Simulation summary

- W3MoS4Se4 (Cm), -1.6% biaxial strain in the (100) plane: PBE0@PBE calculated Eg 2.00 eV
- HgCuSTe (P-4m2): GGA-PBE stiffness matrix element C33 76.46 GPa, stiffness matrix element C44 10.53 GPa, ν (Hill average) 0.401, speed of sound (longitudinal, polycrystalline) 3.127 km s⁻¹, polycrystalline transverse sound velocity 1.270 km s⁻¹, Debye characteristic temperature from elastic data 144.8 K
- CsCl-type MgPd (Pm-3m): EAM (force field) average volume per atom 17.9 A^3/atom; vs observed: volume = 15.78 Å³/atom (diffraction)
- Ga2TeSe (P-6m2), uniaxial strain ε = -3% along [1-100]: MACE-MPA-0+D3(BJ) (machine-learned potential) strain energy per atom 5.006 meV/atom, axial stress under uniaxial loading (tensile positive) -1.961 GPa
- hafnium zirconium chromium nitride (Hf2ZrCr2N5) (R3m): TPSS calculated Eg 0.00 eV
- cubic ZnSe, under biaxial strain of -2% in the (001) plane: GGA-PBEsol lowest zone-centre optic mode frequency (negative when imaginary) 213.7 cm^-1
- hafnium sulfide (HfS2) (Pa-3): PBE+D3(BJ) theoretical density 6.625 g/cm³, avg. NN distance rNN 2.554 Å, lattice parameter a 6.242 Å, shortest distance between hafnium and a neighbouring atom 2.554 Å; vs observed: HfS2 (hexagonal, P-3m1): density = 6.03 g/cm³ (theoretical density)
- GaAlNP (R3m), at a pressure of 5 GPa: PET-MAD-S 1.6 (machine-learned potential) (remark: without LO-TO splitting) highest phonon wavenumber at q = 0 (without LO–TO splitting) 711 cm^-1
- magnesium cobalt oxide (MgCoO2) (P3m1): GGA-PBE (remark: not the ground state) heat of formation -1.60 eV/atom
- Ag2HBr (P4/nmm): PET-MAD-S 1.6 (machine-learned potential) (remark: doubtful: it relaxed to a cell whose proportions differ from the given one's by over 8%; without LO-TO splitting) highest phonon wavenumber at q = 0 (without LO–TO splitting) 1641 cm^-1
- aluminum gallium nitride (AlGa3N4) (P-6m2): HSE06@PBE calculated Eg (direct) 2.957 eV; vs observed: AlGa3N4 (alloy, P63mc): band gap = 3.95 eV (film, 106 nm, 300 K, spectroscopic ellipsometry)
- barium cobalt platinum arsenide (BaCoPtAs2) (I-4m2): DFT-LDA (remark: not the ground state; doubtful: it includes the strain energy of another functional's geometry) heat of formation -0.62 eV/atom
- Ti-Pd-Zn compound TiPdZn2 (Fm-3m): PW91 density of states N(E) averaged over approximately EF ± 0.2 eV 0.506 states/eV per atom, average Fermi velocity 3.139 10⁵ m/s
- palladium iridium nickel germanide (Pd2IrNiGe2) (P-6m2): MACE-MPA-0 (machine-learned potential) heat of formation -0.27 eV/atom
- Mo2S2SeTe (P3m1), uniaxial strain ε = -2% along [11-20]: PBE+D3(BJ) strain energy per atom 4.979 meV/atom, axial stress under uniaxial loading (tensile positive) -4.052 GPa
- In4TeSSe2, free-standing 2D crystal: GGA-PBEsol (remark: without LO-TO splitting) highest phonon wavenumber at q = 0 (without LO–TO splitting) 266 cm^-1
- Ga6AlP2As5 (Cm): GFN1-xTB (tight binding) K0 58 GPa
- Bi3Se4Br (C2/m), -1.6% uniaxial strain along [010]: GFN1-xTB (tight binding) average volume per atom 25.0 A^3/atom
- GeSiN2O (P2_1), uniaxial strain ε = +1% along [010]: GGA-PBEsol mean transverse strain ε_trans -0.086 %
- Cd3ZnSe2Te2 (P3m1), -1.5% uniaxial strain along [0001]: GGA-PBE strain energy per atom 1.247 meV/atom, axial stress under uniaxial loading (tensile positive) -0.852 GPa
- Pb2GeSiO8 (Pm): HSE (remark: doubtful: the step to a band edge, which was taken from another method's bands, may not hold here) calculated Eg 1.24 eV
- TiTaNb2Co8 (P3m1): SevenNet-0 (machine-learned potential) GH 48.37 GPa, E_Hill 135.0 GPa, stiffness matrix element C11 297.5 GPa, stiffness matrix element C12 182.8 GPa, stiffness matrix element C13 169.0 GPa, stiffness matrix element C33 297.7 GPa
- YCu3Te3 (R-3): SevenNet-0 (machine-learned potential) heat of formation -0.54 eV/atom
- indium gallium sulfide (InGaS2) (P4/mmm): GGA-PBE density of states N(E) averaged over approximately EF ± 0.2 eV 0.390 states/eV per atom, GH 23.62 GPa, E_Hill 62.85 GPa, stiffness matrix element C11 92.84 GPa, stiffness matrix element C12 49.76 GPa, stiffness matrix element C13 40.72 GPa
- delafossite PdCoO2 (R-3m): GGA-PBE lattice parameter a 2.861 Å, c 17.85 Å, theoretical density 7.769 g/cm³, avg. NN distance rNN 1.937 Å, min. Pd–1NN distance 2.012 Å, longest Pd–neighbour distance in the first coordination sphere 2.012 Å; vs observed: a = 2.831, c = 17.746 Å (delafossite 3R, hexagonal setting, powder X-ray diffraction)
- CO2 (Ima2), under biaxial strain of +2% in the (010) plane: PBE+D3(BJ) strain energy per atom 7.121 meV/atom, average in-plane stress (σxx + σyy)/2 (tensile > 0) 6.154 GPa
- scandium indium nitride (Sc4In3N7) (C2/m): r²SCAN (remark: without LO-TO splitting) highest phonon wavenumber at q = 0 (without LO–TO splitting) 590 cm^-1
- calcium silver chromium fluoride (CaAgCrF6) (P-31c): PBE+U average volume per atom 14.8 A^3/atom
- ruthenium iron silicide (RuFe3Si4) (R3), under biaxial strain of -1% in the (0001) plane: HSE (remark: doubtful: the k-points may have missed a band edge, or a crossing of bands) calculated Eg 1.17 eV
- γ-GeTe (Pnma): rev-vdW-DF2 calculated Eg (direct) 0.419 eV
- InGaAsSb (R3m), under biaxial strain of +3% in the (10-10) plane: optB88-vdW average volume per atom 31.6 A^3/atom
- rutile (TiO2): GFN1-xTB (tight binding) average volume per atom 9.3 A^3/atom; vs observed: volume = 10.41 Å³/atom (diffraction)